Simulation summary

When monoclinic Mg$_{2}$Au$_{2}$Ag$_{3}$ (space group C2/m) is calculated with OFR2 (remark: doubtful: it includes the strain energy of another functional's geometry), the formation energy from the elements is -0.3 eV per atom.
When pyrite-type GeN$_{2}$ (001) (space group Pa$\bar{3}$) (4.7 Å thick) is calculated with DFT-HSE06, the mean nearest-neighbour (NN) spacing is 1.605 Å, the slab thickness d between the centres of the outermost atoms is 3.256 Å and the min. internuclear distance is 1.456 Å.
When tetragonal PtAu (space group P4/nmm) is calculated with r2SCAN+D3(BJ)-ATM, the density of states N(E) averaged over approximately E$_{F}$ ± 0.4 eV is 0.797 states/eV per atom.
We ran DFT-HSE06 on monoclinic B$_{4}$P$_{2}$AsSb (010) (space group Cm) (8.4 Å thick) and found that its EA is 4.6 eV.
We ran DFT-r2SCAN on rhombohedral CaZnSbH (11$\bar{2}$0) (space group R$\bar{3}$m) (4.3 Å thick) and found that its ionization potential is 5.0 eV.
When orthorhombic Si$_{4}$CGe$_{3}$ (space group Pmm2) is calculated with HSE12, the density of states N(E) averaged over approximately E$_{F}$ ± 0.4 eV is 0.020 states/eV per atom.
We ran DD-r2SCANH on monoclinic CdZn$_{4}$S$_{5}$ (space group Cm) and found that its computed largest E$_{g}$ near the Fermi energy is 3.458 eV and its computed ε(lowest unoccupied) − ε(highest occupied) is 3.458 eV. Experimentally, CdZn4S5 (alloy, F-43m) has a band gap of 3.25 eV (film, 190 nm, optical absorption).
We ran DFT-HSE06 on a Hg atom occupying an In lattice site in trigonal CoPdAu$_{2}$In (space group P3m1) (1-in-6 replacement) and found that its density of states N(E) averaged over approximately E$_{F}$ ± 0.4 eV is 0.352 states/eV per atom, its M$_{tot}$ per cell is 0.055 μ_B and its largest single-site spin moment (m$_{max}$) is 2.156 μ_B.
When a neutral As monovacancy in monoclinic Ba$_{2}$HgAsBi (space group Cc) (30-atom supercell, referenced to the pure elements) is calculated with DFT-r2SCAN (remark: doubtful), the defect formation enthalpy ΔH$_{f}$ is 1.5 eV.
We ran DFT-r2SCAN on trigonal Y$_{3}$Pd$_{2}$Zn (10$\bar{1}$0) (space group P$\bar{3}$m1) (4.3 Å thick) and found that its work function Φ is 3.0 eV.
We ran DFT-PBEsol on the (11-20) surface of Ti2Cr2CN3 (space group R-3m) (7.4 Å film) (remark: doubtful) and found that its specific surface energy is 2.5 J/m^2.
When hexagonal Ir$_{3}$Ni (11$\bar{2}$0) (space group P$\bar{6}$m2) (5.4 Å thick) is calculated with DFT-PBEsol, the density of states N(E) averaged over approximately E$_{F}$ ± 0.2 eV is 1.701 states/eV per atom, the DOS spin polarization near E$_{F}$ is -13.03 % and the largest single-site spin moment (m$_{max}$) is 0.370 μ_B.
We ran DFT-r2SCAN on hexagonal FrZnBi (space group P$\bar{6}$m2) and found that its density of states N(E) averaged over approximately E$_{F}$ ± 0.2 eV is 0.067 states/eV per atom.
We ran vdW-DF-cx on a Se atom occupying a Ge lattice site in tetragonal germanium disulfide (space group P4$_{2}$/nmc) (1-in-8 replacement) and found that its substitutional energy is 2.3 eV.
We ran DFT-r2SCAN on a neutral Mn monovacancy in Sr$_{2}$MnSi$_{2}$O$_{7}$ melilite (48-site supercell) and found that its computed ε(lowest unoccupied) − ε(highest occupied) is 0.439 eV.
We ran DFT (LDA) on tetragonal SrMgIn$_{2}$Al (space group I$\bar{4}$m2) and found that its density of states N(E) averaged over approximately E$_{F}$ ± 0.4 eV is 0.287 states/eV per atom.